Task: estimate the r²SCAN result for Bi5 Li2 Pr4 Rb4 [P-3m1] (remark: 4f moments left out).
Answer: maximum local moment m$_{max}$ 0.02 μB, magnetization 0.01 T, absolute spin polarisation at the Fermi level 17 % and ferromagnetic stabilization energy relative to the lowest competing magnetic order 7 meV per magnetic atom

Q: What does HSE06 give for Co1 K2 O3 [Cmcm]?
A: The computed smallest direct gap is 3.13 eV and the volumetric mass density is 2.81 g/cc.

Task: estimate the r²SCAN result for Bi2 Ni3 S2 [R-3m].
Answer: cell volume per atom 21.4 A^3/atom
Measurements on Bi2 Ni3 S2 (C2/m) find a volume of 18.28 Å³/atom (diffraction).

Q: What does r²SCAN give for Cl1 Cs2 Cu4 F11 [P2/c]?
A: The net magnetization is 0.00 μB per atom.

Task: estimate the r²SCAN result for Li2MgGe5 [I-42d].
Answer: volumetric mass density 4.01 g/cc, decomposition energy ΔE$_d$ (compound minus competing phases) 70 meV atom⁻¹ and cohesive energy per atom 3.18 eV atom⁻¹

Task: estimate the r²SCAN result for CeGd2Au2 [Pbam].
Answer: compression modulus 66 GPa

Q: What does r²SCAN give for Na1 Se3 Ti2 [P-3m1]?
A: The net magnetization is 0.00 μB per atom.

Task: estimate the r²SCAN result for Cu1 Hf4 Si4 [C2/m].
Answer: net magnetization 0.00 μB per atom

Task: estimate the r²SCAN result for Ba3C2Te2 [P-3m1].
Answer: formation enthalpy -1.20 eV atom⁻¹

Task: estimate the r2SCAN+U result for Ba2 Cr1 O4 [Cmce].
Answer: volumetric mass density 6.26 g/cc and decomposition energy ΔE$_d$ (compound minus competing phases) 66 meV atom⁻¹

Q: What does r²SCAN give for Al6 Co1 Cu3 [P3m1]?
A: The net magnetization is 0.00 μB per atom.

Task: estimate the PBEsol result for Ag4 Tm1 Zn1 [Cmc2$_1$].
Answer: formation enthalpy -0.25 eV atom⁻¹